Computed values

TiO [P-62m], -2.4% biaxial strain in the (10-10) plane
functional: HSE
calculated VBM–CBM gap: 0.0 eV

tetragonal Rb2CdGeS4 [No. 82]
functional: MACE-MPA-0 (machine-learned potential)
elastic modulus C11: 53.98 GPa
elastic modulus C12: 19.11 GPa
elastic modulus C13: 18.17 GPa
elastic modulus C33: 24.22 GPa
elastic modulus C44: 11.71 GPa

Hf3Se [Cmcm]
functional: HSEsol
cell volume per atom: 20 Å³/atom

orthorhombic tungsten niobium vanadium carbide (WNb2VC4) [No. 25]
functional: SevenNet-l3i5 (machine-learned potential)
min. optical phonon freq. at Γ (imag. as negative): 125.9 cm-1

stannite-type CuZn2GaSe4
functional: GGA-PBEsol
cell volume per atom: 22 Å³/atom

tetragonal Ge2W [No. 139]
functional: DFT-LDA
DOS near E_F (about ±0.2 eV): 0.279 states/eV per atom
average Fermi velocity: 4.714 10⁵ m/s

Nb2Al3 [P4/m], on the lattice of Zr2Al3
functional: r²SCAN
mean NN distance: 2.799 Å
average Nb-site bond length (12 nearest neighbors): 2.980 Å

tetragonal TaAu intermetallic [No. 123], in the unit cell of TaPt
functional: EAM (force field)
remark: doubtful: it relaxed to a cell whose proportions differ from the given one's by over 8%
min. optical phonon freq. at Γ (imag. as negative): 78.07 cm-1

CMo2 [P-3m1], +1.5% biaxial strain in the (10-10) plane, other dimensions held
functional: r²SCAN
min. optical phonon freq. at Γ (imag. as negative): 180.9 cm-1

trigonal aluminum indium tungsten oxide (AlInWO6) [No. 149], ε_biax = +2% in the (10-10) plane, all other strains zero
functional: GGA-PBEsol
ε(0): 39

triclinic GaClBr2 [No. 1]
functional: SOGGA11
remark: doubtful: it includes the strain energy of another functional's geometry
ΔE_f: -0.7 eV/atom

TiMo4 [R-3m]
functional: GGA-PBEsol
DOS near E_F (about ±0.2 eV): 0.535 states/eV per atom

CaYNi2As2 [P-3m1]
functional: r²SCAN
basal-plane ρ_e-ph at room temperature: 11.09 μΩ-cm
phonon-limited resistivity along the c axis at room temperature: 778.4 μΩ-cm
electron-phonon coupling strength λ: 0.194
electron mean free path at room temperature: 15.16 nm

δ-AuSn, +3% [1-100] uniaxial strain
functional: TM
cell volume per atom: 22 Å³/atom
observed: unstrained AuSn (P63/mmc): volume 22.35 Å³/atom (diffraction)

cubic barium strontium titanium oxide (BaSrTi2O6) [No. 225]
functional: GGA-PBEsol
calculated VBM–CBM gap: 1.8 eV
observed: Ba0.5Sr0.5TiO3 (alloy, Pm-3m): optical gap 3.05 eV (film, spin-coated at 5500 rpm on Si(100), annealed 850 C, reflectance Tauc plot)

tetragonal strontium calcium copper silicide (SrCaCu2Si2) [No. 99]
functional: GGA-PBEsol
ΔE_f: -0.4 eV/atom